1. rhombohedral tetraboron carbide: PBEsol bulk modulus B 233 GPa [measured: bulk modulus = 255 GPa]
2. ScF3 (space group Pm-3m): LDA a-axis length 3.973 Å [measured: a = 4.011 Å (ReO3 type, 298 K)]
3. TmZn (space group Pm-3m): AM05 isotropic modulus of rigidity 36.9 GPa, orientation-averaged Young's modulus 94.4 GPa, Poisson's ratio of a randomly oriented polycrystal 0.278, elastic stiffness constant C11 100 GPa, elastic stiffness constant C12 56.4 GPa, elastic stiffness constant C13 56.4 GPa [measured: shear modulus = 38.1 GPa (single crystal, 300 K, Hill average of measured single-crystal elastic constants), Young's modulus = 97 GPa (single crystal, 300 K, Hill average of measured single-crystal elastic constants), Poisson's ratio = 0.27 (single crystal, 300 K, Hill average of measured single-crystal elastic constants), C11 = 103 GPa (300 K), C12 = 55.23 GPa (300 K)]
4. sphalerite-type cuprous fluoride: vdW-DF-cx net magnetic moment μ 0.00 μB per atom
5. C15 GdIr2: rVV10 local spin moment on Gd 6.98 μB
6. yttrium tritelluride (space group Cmcm): r2SCAN a-axis length 4.301 Å, lattice constant b 26.315 Å, c-axis lattice parameter 4.372 Å
7. CsCl-type LaMg: r2SCAN a-axis length 3.978 Å [measured: a = 3.965 Å (CsCl type, 298 K)]
8. GdPt2 (space group Fd-3m): PBEsol local spin moment on Gd 6.94 μB